When an As_Se center in NaCl-type MgSe (1 of 16 replaced) is calculated with DFT-r2SCAN, the substitutional energy is 2.9 eV.
When FeNiB₂ in P2₁/m is calculated with DFT-PBEsol, the lattice constant a is 3.928 Å, the lattice parameter b is 3.014 Å, the c-axis lattice parameter is 5.230 Å, the ρ_calc is 7.304 g/cm3, the average distance from each atom to its closest neighbor is 1.948 Å and the lattice parameter β (conventional cell) is 91.46 deg.
We ran rev-vdW-DF2 on a sheet of ZrSSe in P3m1 (3 layers) and found that its average distance from each atom to its closest neighbor is 2.608 Å, its out-of-plane distance between the outermost atoms is 15.08 Å and its mean spacing of neighbouring layers is 6.020 Å.
When ordered Al₀.₅InGa₀.₅O₃ in R3 is calculated with DFT-PBE, the formation energy per atom is -1.9 eV atom⁻¹.
We ran r2SCANh+D4 on In₁₆O₂₃N in P1 and found that its theoretical largest eigenvalue gap in the neighborhood of the Fermi level is 1.946 eV, its theoretical energy gap between occupied and unoccupied states is 1.946 eV and its largest local spin magnetic moment μ_spin is 0.693 μB.
Experimentally, Nb3In (Pm-3n) has a volume of 18.64 Å³/atom (diffraction). We ran TPSS on A15 Nb₃In and found that its average volume per atom is 19 Å^3/atom.
When the (111) surface of L12 NbZn3 in Pm-3m (4.5 Å film) is calculated with DFT-r2SCAN (remark: doubtful: it includes the strain energy of another functional's geometry), the surface energy is 1.7 J/m².
We ran DFT-HSE06 on an atomically thin sheet of P-AuBr (N = 3 layers) and found that its theoretical Eg (direct) is 2.611 eV.
We ran DFT-PBEsol on the (100) facet of ordered Ga₀.₈Al₀.₂N in I-4 (d_slab = 14.1 Å) and found that its conduction band minimum below the vacuum level is 5.6 eV.
We ran HSE06@PBE on the (11-20) facet of ordered Mg₀.₅Cd₀.₅Te in P3m1 (d_slab = 6.8 Å) and found that its conduction band minimum below the vacuum level is 3.0 eV.
When a Mn_Cu center in Cu₂O in Pn-3m (1 of 16 replaced) is calculated with DFT-r2SCAN, the total magnetic moment per cell is 4.033 μB and the largest local spin magnetic moment μ_spin is 3.372 μB.
When the (010) facet of HfZrTiN₃ in Imm2 (d_slab = 8.9 Å) is calculated with DFT-PBE, the average DOS within approximately ±0.2 eV of the Fermi level is 0.453 states/eV per atom.
When TiNiTaCo₆Al₃ in Pmm2 is calculated with MACE-MPA-0 (machine-learned potential), the largest normal-mode wavenumber at the simulation cell's Brillouin-zone center is 352.2 cm-1.
When the (010) surface of HfTiSi4 in Amm2 (3.6 Å film) is calculated with DFT-PBEsol, the average distance from each atom to its closest neighbor is 2.493 Å, the slab thickness between the outermost nuclei is 3.254 Å and the minimum distance between any two atoms is 2.406 Å.
When tetragonal WSi₂ is calculated with DFT-PBEsol, the average DOS within approximately ±0.2 eV of the Fermi level is 0.086 states/eV per atom.
When an atomically thin sheet of GeBr₂ is calculated with DFT-HSE06, the E_vac − E_VBM is 6.9 eV.